MnPt6Sb (space group P4/mmm) was studied in r2SCAN, where its stiffness coefficient c11 equals 298 GPa, its stiffness coefficient c12 equals 183 GPa, its stiffness coefficient c13 equals 180 GPa, its stiffness coefficient c33 equals 280 GPa, its stiffness coefficient c44 equals 69.1 GPa and its stiffness coefficient c66 equals 84.8 GPa.
Within r2SCAN+U, the magnesium cobalt fluoride MgCoF₅ (space group Immm) is found to have an abs(C_Q) for Co of 231 MHz and a highest-frequency Co NQR line of 49.4 MHz.
C14H9BrN4O (space group C2/m) was studied in r2SCAN+rVV10, where its hole eff. mass (c direction) equals 1.5 m0 and its effective hole mass parallel to b equals 15 m0.
As measured, CaSb2 (P21/m) has a band gap of 0 eV (a metal, no gap). CaSb2 (space group Pnma) was studied in HSE06, where its calculated band gap E_g equals 0.0 eV.
the potassium silver nickel bromide K₃Ag₂NiBr₉ (space group P2₁/m) was studied in r2SCAN+U+rVV10, where its shortest Ni–Br bond length equals 2.47 angstrom, its shortest Ag–Br bond length equals 2.64 angstrom and its shortest K–Br bond length equals 3.22 angstrom.
Within r2SCAN+rVV10 shifted to the HSE06 gap, CuS₃I (space group P1) is found to have a calculated absorption onset energy minus bandgap of 0.31 eV, a lowest photon energy with direct absorption coefficient α_dir ≥ 10 μm⁻¹ of 2.90 eV, an absorption coefficient at 589 nm from direct transitions of 0.00 per μm and a η_max of an ideal 0.5 μm thick solar cell (direct transitions only) of 8.3 %.
V₅Se₄S₄ (space group C2/m) was studied in r2SCAN, where its CBM effective mass equals 5.60 m0.
the Ba-Mg-Al-Sn compound Ba₂Mg₃AlSn₄ (space group P-4m2) was studied in r2SCAN, where its imaginary dielectric function ε_2 (interband only) at 3 eV equals 17 and its imaginary dielectric function ε_2 (interband only) at 5 eV equals 4.7.
Within r2SCAN+U, Ba₅Mn₃O₁₂F (space group P6₃/m) is found to have a ΔE_hull of 0.0 meV atom⁻¹ and a D_calc of 4.81 g cm⁻³.
Within r2SCAN, the Mg-In compound MgIn₄ (space group P4/mmm) is found to have an imaginary dielectric function ε_2 (interband only) at 3 eV of 4.2 and an imaginary dielectric function ε_2 (interband only) at 5 eV of 0.90.
Within r2SCAN+rVV10 shifted to the HSE06 gap, KC₆O₃NH₂Cl₂ (space group P-1) is found to have a static index of refraction (electronic only) of 1.90, an ion-clamped dielectric constant of 3.59, a n(589 nm) of 2.19, a long-wavelength birefringence of 0.590, a 589 nm birefringence of 1.171 and a lowest photon energy with direct absorption coefficient α_dir ≥ 1 μm⁻¹ of 2.19 eV.
the ruthenium tantalum silicide Ru₂TaSi (space group I4/mmm) was studied in r2SCAN, where its plasma energy equals 4.43 eV, its rms band velocity at the Fermi level equals 5.39 ×10⁵ m/s, its electrical resistivity times electron MFP equals 13.6 ×10⁻¹⁶ Ω m², its plasma frequency along the direction where it is lowest equals 2.45 eV, its maximum plasma energy ħω_p equals 6.86 eV and its ρλ product along the best axis equals 5.59 ×10⁻¹⁶ Ω m².
Within r2SCAN, the palladium platinum boride Pd₂PtB (space group Pmmn) is found to have a mean Bader basin volume V_Bader of Pd of 14.9 Å³, a mean Bader basin volume V_Bader of Pt of 17.2 Å³ and a mean Bader basin volume V_Bader of B of 6.1 Å³.
Within r2SCAN+rVV10, the radium calcium iodide RaCaI₄ (space group P2/c) is found to have a number of 5p electrons per iodine atom in filled states of 5.7 and an I 5p-band center vs. VBM (occupied states) of -1.27 eV.
Within r2SCAN, the Y-Rh-Cu-Zn compound Y₄RhCu₂Zn (space group R-3m) is found to have a number of 4d electrons per yttrium atom in filled states of 2.3, a normalized first moment of the occupied Y 4d projected density of states about E_F of -1.99 eV, a number of 4d electrons per rhodium atom in filled states of 8.4, a normalized first moment of the occupied Rh 4d projected density of states about E_F of -2.44 eV, a number of 3d electrons per copper atom in filled states of 9.7 and a normalized first moment of the occupied Cu 3d projected density of states about E_F of -3.08 eV.
Within r2SCAN shifted to the HSE06 gap, Sr2ZnMoN4 (space group Pmmn) is found to have a refractive index along the a axis at 589 nm of 2.53, a RI at 589 nm (along b) of 2.70 and a c-axis refractive index at 589 nm of 2.49.